First-principles data

compound & space group & case & lab value & functional & atomic volume [Å3/atom] \\
\hline
purple plague (Al₂Au) & Fm3̄m & - & volume = 18.00 Å³/atom (diffraction) & PBEsol & 18.0 \\
Mo₃NbSSe₇ & P3m1 & - & - & GFN1-xTB (tight binding) & 19.1 \\
SnTiO2Se & Pmm2 & at 15 GPa & - & PBEsol & 14.1 \\
Br₂Li₄SrTe₂ & P4/mmm & - & - & PBE & 30.1 \\
N₂NbTi & P4/mmm & (001) biaxial strain, ε = -2.4% & - & PBEsol & 9.6 \\
ZrO2 & Pca21 & -2.4% uniaxial strain along [100] & unstrained ZrO2 (Pca21): volume = 11.28 Å³/atom (diffraction) & r2SCAN & 11.3 \\
GaSb & - & - & - & PBEsol & 28.5 \\
C₂TiZr & P4/mmm & - & - & r2SCAN & 11.7 \\